Computed values

With r²SCAN, we obtain for Ac1 La1 Rb2 Se4 (P2/m, #10) (in the K₂AcLaSe₄ lattice) a static dielectric constant κ of 11.

With HSE06, we obtain for MgZnS2 (I-42d) a calculated band gap of 3.9 eV.

Calculations on Ag1 Cu1 Sn2 (P4/mmm, #123) with HSEsol (remark: doubtful) yield a N(E) within ~0.2 eV of EF of 0.295 states/eV per atom and an average Fermi velocity of 10.48 10⁵ m/s.

Calculations on Au1 Cu1 La10 (I4/mmm, #139) with r²SCAN yield an enthalpy of formation of -0.1 eV per atom.

With r²SCAN, we obtain for La2 Zn3 (P-3m1, #164) a ρ of 6.735 g/cc, a mean nearest-neighbor separation of 2.796 Å, a cell parameter a of 4.400 Å, a c of 6.969 Å and a ⟨dNN⟩ (La site, 7-fold coordination) of 3.187 Å.

Calculations on Fe3 Si2 W1 (P4/mmm, #123) with WC yield a N(E) within ~0.2 eV of EF of 0.545 states/eV per atom.

Calculations on F8 Si1 Sr2 (C2/m, #12) (+3% uniaxial deformation along [001]) with PBEsol yield an elastic strain energy of 4.036 meV/atom and a uniaxial tensile stress (negative in compression) of 2.975 GPa.

With r²SCAN, we obtain for stannite Cu₂MnSnS₄ (+0.5% (110) biaxial strain) a cell parameter a of 5.488 Å, a c of 10.86 Å, a ρ of 4.358 g/cc, a mean nearest-neighbor separation of 2.338 Å, a shortest Cu–neighbor distance in the first coordination shell of 2.308 Å and a maximum distance from Cu to its first-shell neighbors of 2.310 Å. Measurements on unstrained Cu2MnSnS4 (tetragonal, I-42m) find a density of 4.32 g/cm³ (X-ray density). Measurements on unstrained Cu2MnSnS4 (I-42m) find a = 5.517, c = 10.806 Å (single crystal, 300 K, single-crystal neutron diffraction).

Calculations on PbCl2-type CaF₂ with PET-MAD-S 1.6 (machine-learned potential) yield a mean κ_lat (T = 300 K) of 2.876 W/(m K) and a mean κ_lat of the monoisotopic crystal at room temperature of 2.880 W/(m K). As measured, CaF2 (Fm-3m) has a thermal conductivity of 9.2 W/(m K) (295 K).

Calculations on Ga1 Hg2 Y3 (P4/mmm, #123) with r²SCAN (remark: without LO-TO splitting) yield a highest-frequency Γ mode without LO–TO splitting of 153 cm^-1.

With SevenNet-0 (machine-learned potential), we obtain for Cu3 Mo1 (Pmmn, #59) (in the MoNi₃ lattice) (remark: without LO-TO splitting) a highest-frequency Γ mode without LO–TO splitting of 293 cm^-1.

Calculations on Ti2NbIr (P42/mmc) with r²SCAN+SOC yield a N(E) within ~0.2 eV of EF of 1.042 states/eV per atom.

With LDA, we obtain for Fe1 Ni2 Pt2 (C2/m, #12) a N(E) within ~0.4 eV of EF of 1.341 states/eV per atom, an electron spin polarization in an energy window around EF of -34.04 % and a maximum local spin moment of 2.632 μB.

With r²SCAN, we obtain for LuInP2O8 (I-4m2) an enthalpy of formation of -2.8 eV per atom.

Calculations on Bi4 O7 (P-1, #2) (+2% (001) biaxial strain) with r²SCAN yield a cell parameter a of 6.903 Å, a unit-cell edge length b of 7.150 Å, a c of 7.750 Å, a ρ of 8.912 g/cc, a mean nearest-neighbor separation of 2.127 Å and a shortest O–neighbor distance in the first coordination shell of 2.069 Å. As measured, Bi4 O7 (P-1) has a = 6.725, b = 6.995, c = 7.796 Å (295 K, synchrotron and neutron powder diffraction, on the paper's own axes).

Calculations on La1 Mg1 Y1 (I4mm, #107) with PBEsol yield a bulk elastic modulus of 38 GPa.